First-principles data

* CuAu-ordered Ga₀.₅Al₀.₅N (P4̄m2): PET-OMat-S (machine-learned potential) bulk modulus 180 GPa
* ZrSiO4 (I41/amd), +3% biaxial strain in the (100) plane: PW91 calculated band gap 4.36 eV [experiment: unstrained ZrSiO4 (body-centred tetragonal, I41/amd): band gap = 6.5 eV (approximate)]
* rock-salt gallium mononitride (Fm3̄m): r2SCAN+D3(BJ) volume 9.4 Å³ per atom [experiment: GaN (P63mc): volume = 11.52 Å³/atom (diffraction)]
* WGeSi (Amm2), +1% uniaxial strain along [010]: AM05 calculated band gap 0.00 eV
* Mg₆ZnO₇ (R3̄m), -1.6% uniaxial strain along [0001]: PET-OMAD-S+D3(BJ) (machine-learned potential) volume 9.1 Å³ per atom
* NbN (P63mc): PBE volume 13.2 Å³ per atom [experiment: NbN (Fm-3m): volume = 10.47 Å³/atom (diffraction)]
* manganese monotelluride (Fm3̄m), spins alternating (001) planes: PW91 density of states within about 0.4 eV of the Fermi level 0.680 states/eV per atom, largest spin moment on one atom 3.955 μB [experiment: MnTe (NiAs type, P63/mmc): ordered moment = 5 μB (for Mn)]
* Si₂GeC (P6₃mc), +4.5% biaxial strain in the (0001) plane: PBE volume 16.8 Å³ per atom
* Sr2ZrRuO6 (I4/m), +1.5% uniaxial strain along [100], other dimensions held: PBE net magnetic moment 0.20 μB per atom
* W₂Mo₂Se₃STe₄, 2D sheet, +0.5% biaxial strain in its plane: PBE calculated smallest direct gap 1.272 eV
* AlB₄N₄P (Cm): rev-vdW-DF2 lattice constant a 16.41 Å, lattice constant b 2.725 Å, lattice constant c 5.075 Å, density 2.319 g/cm³, mean distance to the nearest neighbour 1.507 Å, β of the conventional cell 97.35 °
* SrBeTiPb₂ (P4/nmm), -0.75% biaxial strain in the (001) plane: PET-OMat-S (machine-learned potential) energy relative to the unstrained cell 0.821 meV/atom, mean in-plane stress, positive in tension -0.705 GPa
* tetragonal strontium tin oxide: PBE (remark: doubtful: it includes the strain energy of another functional's geometry) energy relative to the Pm-3m structure -32.28 meV/atom
* SnSi5C6 (P3m1), +2.25% biaxial strain in the (0001) plane, other dimensions held: GFN1-xTB (tight binding) mean electron effective mass 0.81 electron masses
* yttrium monoaluminate (R3̄c): PBE volume 10.4 Å³ per atom [experiment: YAlO3 (P63/mmc): volume = 12.34 Å³/atom (diffraction)]
* In₄TeSe₂S (Fmm2), -3% biaxial strain in the (001) plane, other dimensions held: PBE energy relative to the unstrained cell 11.26 meV/atom, mean in-plane stress, positive in tension -2.164 GPa